[DFT-PBEsol] rocksaline MgMoN₂, Na_Mo center, 1 out of 8: substitution energy = 6.61 eV
[DFT-PBEsol] BaTb2PdO5 (P4/mbm): largest spin moment on one atom = 5.797 μB
[PET-MAD-S 1.6 (machine-learned potential)] Sr₂Ca₆Ir (Fm-3m, no. 225): lowest optical phonon at the zone centre (negative if imaginary) = 52.26 cm⁻¹
[optB88-vdW] SnB2O3F2 (P31m), sheet, 2 layers (remark: doubtful): work function = 10.42 eV
[DFT (LDA)] Y₂ZrIr₃ (P6₃/mmc, no. 194), (10-10) surface, 4.9 Å thick film: density of states within about 0.2 eV of the Fermi level = 1.052 states/eV per atom
[DFT-r2SCAN] HfTaC₂ (P4/nmm, no. 129), (110) surface, 11.3 Å thick film: surface energy = 1.67 J/m²
[DFT-r2SCAN] ScRuPtSn (I-4m2, no. 119), neutral Pt_Sn center, supercell size: 32 atoms: density of states within about 0.4 eV of the Fermi level = 0.364 states/eV per atom
[DFT (LDA)] Mg₄Ga₂N (I4₁/amd, no. 141): density of states within about 0.4 eV of the Fermi level = 0.158 states/eV per atom
[WC] MgHN (Ama2, no. 40), (110) surface, 8.8 Å thick film (remark: doubtful: it includes the strain energy of another functional's geometry): surface energy = 1.05 J/m²
[BEEF-vdW] LaNi₂SbN (Cmcm, no. 63): density of states within about 0.4 eV of the Fermi level = 0.704 states/eV per atom
[DFT-PBEsol] Ti3C (Immm): volume = 14.2 Å³ per atom
[DFT-r2SCAN] Zr₂Ru₂IrRh₃ (Fmmm, no. 69): density of states within about 0.4 eV of the Fermi level = 0.930 states/eV per atom, energy of mixing from ZrRuIr2 and ZrRuRh2 in the P4/mmm structure = -3.030 meV/atom
[DFT-r2SCAN] WMo2Al8 (C2/m): lattice constant a = 9.153 Å, lattice constant b = 3.640 Å, lattice constant c = 10.03 Å
[N12] orthorhombic Pt₃Si, Sb_Si center, 1 out of 8: density of states within about 0.4 eV of the Fermi level = 0.343 states/eV per atom
[DFT-HSE06] MnIrCoAl (F-43m, no. 216), (110) surface, 4.1 Å thick film (remark: doubtful): work function = 4.46 eV
[PBEsol+DMFT] perovskite CuSeO3 (Pnma): largest lasting moment of a d shell in the paramagnet = 0.890 μB, largest instantaneous moment of a d shell = 0.956 μB
[EAM (force field)] L12 zirconium trialuminide (Pm-3m, no. 221): volume = 18.4 Å³ per atom [experiment: ZrAl3 (I4/mmm): volume 17.28 Å³/atom (diffraction)]
[DFT-PBEsol] Zr₅Ag (P4/mmm, no. 123) (remark: without LO-TO splitting): top optical phonon = 196 cm⁻¹
[DFT-r2SCAN] MnFeIrAl (R3m, no. 160): density of states within about 0.4 eV of the Fermi level = 0.695 states/eV per atom, spin polarisation near the Fermi level = -20.96 %, largest spin moment on one atom = 3.438 μB
[DFT-PBEsol] Ga₆P₅Sb (Cm, no. 8), In_Ga center (site 1 of 4), 1 out of 18: substitution energy = 0.35 eV
[TM] Pt₆Ni₅P (Immm, no. 71), Pd_Ni center (site 3 of 3), doped with 20% palladium: density of states within about 0.4 eV of the Fermi level = 1.054 states/eV per atom, spin polarisation near the Fermi level = -43.94 %, net spin moment of the cell = 4.238 μB, largest spin moment on one atom = 0.865 μB
[mBEEF] CdZn₃S₂Te₂ (P-4m2, no. 115), Cl_S center, 1 out of 8 (remark: doubtful: it includes the strain energy of another functional's geometry): substitution energy = 1.27 eV
[PET-MAD-S 1.6 (machine-learned potential)] La₂Pd₂Sn (P4/mbm, no. 127), (101) surface, 12.2 Å thick film: surface energy = 1.13 J/m²
[DFT-r2SCAN] kusachiite (copper bismuth oxide), Cl_O center, 1 out of 16 (remark: not the ground state): computed widest gap near the Fermi level = 0.458 eV, computed gap between filled and empty levels = 0.000 eV [experiment: undoped Bi2CuO4 (P4/ncc): band gap 1.7 eV]
[DFT-HSE06] Mg₄Pt₂AgPd₅ (C2/m, no. 12): computed band gap = 0.00 eV
[DFT-PBEsol] copper(III) fluoride (Im-3, no. 204), Pt_Cu center, 1 out of 8 (remark: doubtful): substitution energy = -0.76 eV
[DFT-HSE06] Ti₂Nb₂C₃ (C2/m, no. 12), (001) surface, 10.5 Å thick film: computed band gap = 0.00 eV
[DFT-HSE06] BaRuP (P4/nmm, no. 129) (remark: doubtful: it includes the strain energy of another functional's geometry): energy of formation = -1.02 eV per atom
[DFT-r2SCAN] Pd₂AgSe₄ (I4₁/amd, no. 141), Au_Ag center, 1 out of 4: density of states within about 0.4 eV of the Fermi level = 0.469 states/eV per atom
[DFT-HSE06] CaYPd₆ (P4/mmm, no. 123), neutral Va_Ca center, 32 atoms per supercell, pure elements as reference (remark: doubtful: it includes the strain energy of another functional's geometry): defect formation energy = 3.98 eV
[DFT-r2SCAN] CuCr₂Te₄ (I4₁/amd, no. 141): density of states within about 0.4 eV of the Fermi level = 0.282 states/eV per atom, spin polarisation near the Fermi level = 27.64 %, largest spin moment on one atom = 3.216 μB [experiment: CuCr2Te4 (spinel, Fd-3m): ordered moment 1.982 μB (for Cr, 298 K, B site)]
[DFT-PBEsol] CsRbLi2Cd2Te4 (C222): energy of formation = -0.87 eV per atom